We ran HSE06 on Zn3S2Te (I-4m2) (+1.2% biaxial strain in the (001) plane) and found that its lattice parameter along the a axis is 4.066 Å, its c lattice constant is 16.64 Å, its theoretical density is 4.682 g/cm³, its average nearest-neighbor distance is 2.429 Å, its minimum distance from Te to its nearest neighbors is 2.607 Å and its first-shell Te bond distance (max.) is 2.607 Å.
When CaLaCu (Cmcm) is calculated with r²SCAN+rVV10, the theoretical band-gap energy is 0.00 eV.
We ran HSE06 on TiNb2Ru2N5 (P3m1) and found that its theoretical band-gap energy is 0.00 eV.
We ran PBEsol on Sc6Co3InGa2 (Cmmm) and found that its mean atomic volume is 17.1 Å3/atom.
When CuAlSiSe4 (I-4) is calculated with HSE12, the theoretical band-gap energy is 3.43 eV.
We ran HSE06 on Na2BeGeSeS3 (P1) and found that its theoretical band-gap energy is 3.72 eV.
We ran MACE-MPA-0 (machine-learned potential) on Sc2SbSe (P4/mmm) and found that its bulk modulus K is 65 GPa.
When L10 VIr (P4/mmm) is calculated with HSEsol, the theoretical band-gap energy is 0.00 eV.
We ran PBEsol on GeSi6C (R3m) ([1-100] axis strained uniaxially by +1.6%) and found that its average DOS within approximately ±0.2 eV of the Fermi level is 0.054 states/eV per atom, its strain energy per atom is 2.057 meV/atom and its σ_uniaxial (tensile > 0) is 2.304 GPa.
We ran PET-OMat-S (machine-learned potential) on Ca2Rh3Co (R-3m) (remark: without LO-TO splitting) and found that its highest optical phonon frequency at Γ is 245 cm^-1.
We ran PBEsol on Co2NiCu3Sn6 (R-3) and found that its average DOS within approximately ±0.4 eV of the Fermi level is 0.562 states/eV per atom, its isotropic shear modulus μ (Hill approximation) is 49.10 GPa, its isotropic Young's modulus in the Voigt–Reuss–Hill (VRH) scheme is 128.8 GPa, its maximum phonon frequency at Γ (simulation cell) is 252.8 cm^-1, its enthalpy of mixing ΔH_mix from the P-3m1 end members NiCuSn2 and CoCuSn2 is -0.362 meV/atom and its Poisson's ratio (Hill) is 0.311.
When SrPdRhGe2 (I-4m2) is calculated with PET-OMat-S (machine-learned potential), the E_form is -0.71 eV per atom.
We ran r2SCAN on NaPbIrH6 (F-43m) and found that its conduction-band effective mass is 0.49 mₑ.
We ran PBEsol on SrCaNI (P-3m1) (biaxial ε_∥ = -1%, (0001) plane) and found that its strain energy per atom is 1.859 meV/atom and its mean in-plane stress σ_∥ (positive = tensile) is -1.263 GPa.
We ran HSE06 on Ba2CaPbSe4 (P2/m) (lattice fixed to that of Ba2CaPbTe4) and found that its theoretical band-gap energy is 2.77 eV.
We ran GFN1-xTB (tight binding) on PtS (P4_2/m) (biaxial ε_∥ = -1.5%, (001) plane) (remark: doubtful: the gap is so narrow that the bands may be crossed or inverted) and found that its theoretical minimum direct band gap is 0.325 eV. When unstrained PtS (P42/mmc) is measured, the optical gap is 0.8 eV (298 K).
When TaFeCoPb (F-43m) is calculated with PET-OMat-S (machine-learned potential), the isotropic shear modulus μ (Hill approximation) is 67.92 GPa, the isotropic Young's modulus in the Voigt–Reuss–Hill (VRH) scheme is 180.3 GPa, the elastic tensor component C11 is 252.0 GPa, the elastic tensor component C12 is 135.7 GPa, the elastic tensor component C44 is 75.30 GPa and the Poisson's ratio (Hill) is 0.328.
When La2AsS (P4/mmm) is calculated with LDA, the E_form is -1.96 eV per atom.
When Ag2CuSiS4 (I-4) is calculated with HSE12s, the average DOS within approximately ±0.2 eV of the Fermi level is 0.730 states/eV per atom.
When Re3MoSe2Te6 (P3m1) is calculated with SCAN, the total magnetic moment per atom is 0.18 Bohr magnetons per atom.
When Mo5Ru3 (Cmmm) is calculated with PBEsol, the mean atomic volume is 14.7 Å3/atom.
We ran HSE06 on Au2Al2Se3Te (C2) (at 6 gigapascals) and found that its theoretical band-gap energy is 1.85 eV.
We ran LDA on NbMoW10 (P-1) (remark: doubtful: it includes the strain energy of another functional's geometry) and found that its E_form is -0.01 eV per atom.
We ran MGGAC on MgZnO2 (Pmmn) (+3% biaxial strain in the (100) plane) and found that its theoretical minimum direct band gap is 3.442 eV. In experiments on MgZnO2 (alloy, P63mc), the band gap is 4.5 eV (film).